Computed values

Mg$_2$AsCl (R3m), -3% biaxial strain in the (0001) plane by GGA-PBEsol -> volume per atom 25.5 Å^3/atom
CdZn$_3$S$_2$Se$_2$ (R3m) by MACE-MPA-0 (machine-learned potential) -> C$_{44}$ 19.64 GPa, isotropic Poisson ratio (VRH) 0.317, longitudinal sound velocity v$_l$ (polycrystalline) 4.327 km/s, shear sound speed (polycrystalline) 2.241 km/s, Θ$_D$ (elastic) 261.0 K
Al$_3$GaO$_6$ (R3) by PET-OMAD-S (machine-learned potential) -> volume per atom 8.8 Å^3/atom
PbZnSe$_2$ (P3m1) by HSE06@PBE -> calculated E$_{gap}$ 1.02 eV
cubic perovskite caesium calcium fluoride (Pm-3m), +3% biaxial strain in the (001) plane by GGA-PBEsol -> effective mass of electrons 0.46 mₑ
InAlAsSb (P-4m2) by GGA-PBEsol -> E$_{form}$ -0.16 eV atom⁻¹
indium metal (I-43d) by r2SCAN+D3(BJ) (remark: doubtful: the k-mesh, or the interpolation on it, may be too coarse) -> electronic DOS in a window of about ±0.2 eV centered on the Fermi energy 0.478 states/eV per atom
In$_5$AlSb$_6$ (Cm) by PET-OMat-S (machine-learned potential) -> Θ$_D$ (elastic) 187.1 K
Ti2PtNiSi4 (Pm) by LDA -> volume per atom 14.2 Å^3/atom
Li$_2$ZnAl (Fm-3m) by PET-MAD-S 1.6 (machine-learned potential) -> volume per atom 14.7 Å^3/atom
α-cobalt metal (P6$_3$/mmc), at 6 GPa by LDA -> electronic DOS in a window of about ±0.2 eV centered on the Fermi energy 1.055 states/eV per atom, avg. Fermi velocity v$_F$ 2.973 10⁵ m/s, spin polarisation in the vicinity of the Fermi level -23.16 %, max. atomic spin moment m$_s$ 1.469 μ_B [experimental value: Co (P63/mmc) at ambient pressure: ordered moment = 1.71 μB (powder, for Co)]
beta-silicon(IV) bromide by r2SCAN+D3(BJ) -> effective mass of electrons 0.73 mₑ
In$_8$N$_7$As (Cm) by PET-MAD-S 1.6 (machine-learned potential) -> bulk modulus 120 GPa
GeSi$_6$C$_7$ (I-4m2) by GFN1-xTB (tight binding) -> volume per atom 11.4 Å^3/atom
CsAlOS (Pmm2) by MACE-MPA-0 (machine-learned potential) (remark: without LO-TO splitting) -> highest phonon wavenumber at q = 0 (without LO–TO splitting) 503 cm⁻¹
cadmium monosulfide (P6$_3$mc), at 0.5 GPa by GGA-PBE (remark: doubtful) -> static relative permittivity 10.1 [experimental value: CdS (hexagonal, P63mc) at ambient pressure: static permittivity = 10 (at 1 MHz)]
MgCdHgSe3 (P3m1), +1.6% biaxial strain in the (11-20) plane by HSE06@PBE -> calculated E$_{gap}$ 0.92 eV
Sr2InNbO6 (P4/mmm) by TPSS (remark: doubtful: it includes the strain energy of another functional's geometry) -> E$_{form}$ -2.51 eV atom⁻¹
B2 YZn by LDA -> electronic DOS in a window of about ±0.2 eV centered on the Fermi energy 1.168 states/eV per atom, avg. Fermi velocity v$_F$ 2.840 10⁵ m/s
HfSi$_3$O$_8$ (Fmm2), at 1.5 GPa by GGA-PBEsol -> maximum first-shell bond length around silicon 1.619 Å, relative volume change -1.388 %
half-Heusler MnPdSb (F-43m) by r²SCAN -> lowest zone-center optical phonon frequency (negative if imaginary) 160.0 cm⁻¹
RuCoInAl (P4mm) by GGA-PBE -> volume per atom 14.4 Å^3/atom
tetragonal yttrium oxide chloride, +3% biaxial strain in the (110) plane by GGA-PBE -> volume per atom 18.0 Å^3/atom [experimental value: unstrained YOCl (P4/nmm): volume = 16.75 Å³/atom (diffraction)]
ditantalum silicide (I4/mcm) by GGA-PBE -> volume per atom 16.2 Å^3/atom